* NbMn<sub>2</sub> (space group P6<sub>3</sub>/mmc): B3LYP net moment 0.0 μB per atom
* EuMg2Sb2 (space group P-3m1): r2SCAN (remark: in its own antiferromagnetic order) net moment 0.0 μB per atom [observed: saturation moment per atom = 1.4 μB (trigonal CaAl2Si2-type, single crystal, in a saturating field, 1.8 K, isothermal magnetization up to 5.5 T)]
* BaV6O11 (space group P63/mmc): PBEsol (remark: in its own antiferromagnetic order) net moment 0.0 μB per atom
* Ce2O3 (space group P-3m1): BEEF-vdW (remark: in its own antiferromagnetic order) net moment 0.0 μB per atom
* D8m Mo<sub>5</sub>Si<sub>3</sub>: PBE0 net moment 0.0 μB per atom
* cubic perovskite TlMnCl<sub>3</sub> (space group Pm-3m): LDA (remark: in its own antiferromagnetic order) net moment 0.0 μB per atom
* FeSi-type MnSi: RPBE net moment 0.5 μB per atom [observed: saturation moment per atom = 0.2 μB (B20, spontaneous moment per Mn; helimagnetic in zero field)]
* orthorhombic CrAs: PBE+U net moment 1.6 μB per atom [observed: CrAs (zincblende, F-43m): saturation moment per atom = 1.5 μB (film, 300 K, epitaxial on GaAs(001), field in plane, SQUID magnetometry)]
* corundum-type V<sub>2</sub>O<sub>3</sub> (space group R-3c): vdW-DF3-opt2 net moment 0.4 μB per atom
* MnB<sub>4</sub> (space group P2<sub>1</sub>/c): HSE06 (remark: in its own antiferromagnetic order) net moment 0.0 μB per atom
* filled skutterudite EuRu<sub>4</sub>Sb<sub>12</sub>: r²SCAN+D3 net moment 0.4 μB per atom [observed: saturation moment per atom = 0.4294 μB (1.8 K, magnetisation)]
* CoTa2O6 (space group P42/mnm): PBE+U (remark: in its own antiferromagnetic order) net moment 0.0 μB per atom
* L10 TiAl: PBE0 (remark: in its own antiferromagnetic order) net moment 0.0 μB per atom
* Heusler Rh<sub>2</sub>MnSn (space group Fm-3m): PBE+D3 (remark: in its own antiferromagnetic order) net moment 0.0 μB per atom [observed: saturation moment per atom = 0.775 μB (L21, spontaneous magnetisation at 4.2 or 5 K)]
* L21 Ni<sub>2</sub>HfAl: HSE06+D3 net moment 0.1 μB per atom
* B2 TiCo (space group Pm-3m): MS2 net moment 0.5 μB per atom